DFT results

In6Se7 in P21/m | DFT-PBEsol | ΔE_f: -0.5 eV/atom
Hg2Bi in P6/mmm | PET-OMAD-S (machine-learned potential) (remark: doubtful: it relaxed to a cell whose proportions differ from the given one's by over 8%) | elastic stiffness coefficient c11: 58.57 GPa | elastic stiffness coefficient c12: 64.77 GPa | elastic stiffness coefficient c13: 44.70 GPa | elastic stiffness coefficient c33: 69.85 GPa | elastic stiffness coefficient c44: -4.21 GPa
CoTi in #221 | DFT-PBE (remark: doubtful: the run may have ended in a false, metastable or unconverged electronic or spin state) | electronic density of states near the Fermi level (within about 0.2 eV): 1.410 states/eV per atom | ⟨v_F⟩: 3.135 10⁵ m/s | maximum local spin moment: 0.001 μB
rock-salt HLi, under uniaxial strain of +1.6% in the [111] direction | DFT-PBEsol (remark: without LO-TO splitting) | top zone-centre optical mode: 615 1/cm [measured: unstrained HLi (Fm-3m): highest zone-centre phonon 592 cm⁻¹ (zone-centre TO phonon)]
AlAs₃In₂ in #156 | DFT-r2SCAN | elastic stiffness coefficient c33: 124.9 GPa | elastic stiffness coefficient c44: 29.22 GPa | Poisson's ratio from the Hill-averaged bulk and shear moduli: 0.277 | Vickers hardness (empirical model): 5.042 GPa | polycrystalline longitudinal sound velocity: 4.637 km s⁻¹ | speed of sound (shear waves, polycrystal): 2.576 km s⁻¹
GeHf₂SiV₂ in #99 | SevenNet-l3i5 (machine-learned potential) | elastic stiffness coefficient c44: 62.45 GPa
ordered InSe₀.₅S₀.₅ in #164 | PBE+D3(BJ) | electron band mass: 0.10 m_e
In2TeSe in Cm, Cm order with 48% unlike pairs | PBE+D3(BJ) | ΔE_f: -0.4 eV/atom
Al4Se3S in P3m1 | r²SCAN+D3(BJ) | hole conductivity effective mass (directional harmonic mean): 0.550 m_e | G_Hill: 19.11 GPa | Young's modulus (Voigt–Reuss–Hill average): 47.77 GPa | elastic stiffness coefficient c11: 104.7 GPa | elastic stiffness coefficient c12: 28.26 GPa
ordered Hf₀.₅Zr₀.₅O₂ in #115, -1.5% (001) biaxial strain | DFT-PBEsol | mean atomic volume: 11 A^3/atom
stannite-type CuGaS₄Zn₂, ε = +1.5% along [001], all other strain components zero | DFT-PBEsol (remark: doubtful) | total (electronic + ionic) dielectric constant: 10
GeHf₂O₈Sn in #35, external pressure of 8 GPa | PBE0 | calculated direct band gap: 5.089 eV
beta-N₄Si₃, ε = +3% along [112̄0], all other strain components zero | PET-MAD-S 1.6 (machine-learned potential) | E_strained − E_unstrained: 11.40 meV per atom | uniaxial stress (tension positive): 11.64 GPa
InO₆Sc₃ in #6, external pressure of 4 GPa | DFT-r2SCAN | electron band mass: 0.53 m_e
La₂O₆RuTi in #148 | DFT-PBE | ΔE_f: -2.8 eV/atom
ordered Cd₀.₈Zn₀.₂Te in #44, -3% biaxial strain in (001), no Poisson relaxation | HSE06@PBE | calculated E_gap: 1.6 eV [measured: Cd0.8Zn0.2Te (alloy, F-43m): optical gap 1.57 eV (300 K, transmission cut-on energy, optical transmission)]